Computed values

Task: estimate the PBEsol result for In2MgO4 in R3m, #160.
Answer: volume 12.7 Å³/atom

Q: What does LDA give for Hg2STe in P-4m2 (+1% biaxial strain in the (001) plane)?
A: The volume is 29.2 Å³/atom.

Q: What does HSE06 give for LiZr2S4 in P2/m, #10?
A: The volume is 20.5 Å³/atom.

Q: What does SevenNet-l3i5+D3(BJ) (machine-learned potential) give for AlBiO3 in Amm2, #38?
A: The volume is 11.1 Å³/atom.

Task: estimate the r2SCAN result for NiGe in P213, #198.
Answer: volume 12.7 Å³/atom
In experiments on NiGe (Pnma), the volume is 13.40 Å³/atom (diffraction).

Q: What does GFN1-xTB (tight binding) give for In5NP3As in Imm2 (-1% uniaxial strain along [100])?
A: The volume is 24.6 Å³/atom.

Task: estimate the PBEsol result for ordered Ga0.5Al0.5Sb in C2/m, #12.
Answer: volume 29.2 Å³/atom

Task: estimate the HSE06 result for BeHg2SeTe2 in Imm2, #44 (at 3 GPa).
Answer: volume 27.0 Å³/atom

Task: estimate the HSE06 result for BiY2O2 in I4/mmm, #139.
Answer: volume 20.1 Å³/atom

Q: What does WC give for AuAs in Cmcm?
A: The volume is 21.4 Å³/atom.

Task: estimate the optB88-vdW result for Bi2Se3 in C2/m, #12.
Answer: volume 30.3 Å³/atom
As measured, Bi2Se3 (R-3m) has a volume of 28.38 Å³/atom (diffraction).

Q: What does r2SCAN give for In3PtLa in I4mm, #107?
A: The volume is 24.8 Å³/atom.

Q: What does r²SCAN+SOC give for AgFr4Br3 in Cmmm, #65?
A: The volume is 52.8 Å³/atom.

Q: What does r2SCAN give for ordered Mg0.2Hg0.6Zn0.2Te in R3m, #160 (at 6 GPa)?
A: The volume is 30.2 Å³/atom.

Task: estimate the r2SCAN result for CaBa2Sb2 in P-3m1, #164.
Answer: volume 41.4 Å³/atom

Task: estimate the LDA result for BaAg3Si in R3m.
Answer: volume 22.3 Å³/atom